DFT results

orthorhombic BaO8PbS2 [#26] was studied in HSE06@PBE, where its calculated band gap equals 5.84 eV.

Within PBE, the neutral Mg vacancy (V_Mg) (next to 2 Ca and 10 Mg) in hexagonal CaMg14Nb [#187] (vs. pure elements, 48 atoms/cell) (remark: doubtful: it includes the strain energy of another functional's geometry) is found to have a defect formation energy of 0.53 eV.

A two-dimensional crystal of CrSe4Ta3Te4 was studied in LDA (remark: not the ground state), where its net moment equals 0.18 μB/atom.

Within r²SCAN, a (11-20)-oriented surface of hexagonal MnSb [#194] (8.0 Å thick) (remark: doubtful: it includes the strain energy of another functional's geometry) is found to have a surface energy of 0.88 J/m2.

tetragonal GeMg2O4 [#122] was studied in rigid-ion Morse (force field), where its volume equals 12.4 Å³/atom. Measurements on GeMg2O4 (Fd-3m) find a volume of 10.01 Å³/atom (diffraction).

A (11-20)-oriented surface of rhombohedral BaCaF4 [#166] (6.2 Å thick) was studied in PBEsol, where its ionization energy equals 6.25 eV.

Within PBE, the (001) surface of PdNiSi2 [P21] (4.6 Å film) is found to have a density of states within about 0.2 eV of the Fermi level of 0.389 states/eV per atom.

A two-dimensional crystal of monoclinic Ge2SSe [#11] (1L) was studied in LDA, where its electron affinity equals 3.69 eV.

tetragonal CdHg4Se5 [#119] was studied in Stillinger-Weber (force field), where its volume equals 28.1 Å³/atom.

Within LDA, a two-dimensional crystal of monoclinic Br4CoNi [#12] (2-layer-thick film) is found to have a calculated band gap of 0.00 eV.

Within PBE, Mg2CdZnO4 [R3m] is found to have an energy of formation of -1.88 eV/atom.

A (010)-oriented surface of orthorhombic NiPtSi2 [#26] (5.9 Å thick) was studied in LDA, where its density of states within about 0.2 eV of the Fermi level equals 0.626 states/eV per atom.